Benchmark for orthorhombic YbH2

Volume: calculated: r²SCAN 10.96 Å³/atom; MACE-MPA-0+D3(BJ) (machine-learned potential) 10.76 Å³/atom; PET-OMat-S (machine-learned potential) 10.29 Å³/atom; PBEsol 10.7 Å³/atom; MACE-MPA-0 (machine-learned potential) 11.27 Å³/atom; PBE 11.15 Å³/atom; rSCAN 10.91 Å³/atom | experiment: 11.78 Å³/atom (diffraction); 11.84 Å³/atom (diffraction)
Bulk modulus: calculated: r²SCAN 59.8 GPa | experiment: 40.2 GPa (powder, compression in methanol-ethanol)
Density: calculated: PBE 8.69 g/cm³; PBEsol 9.058 g/cm³; r²SCAN 8.84 g/cm³ | experiment: 8.09 g/cm³ (orthorhombic)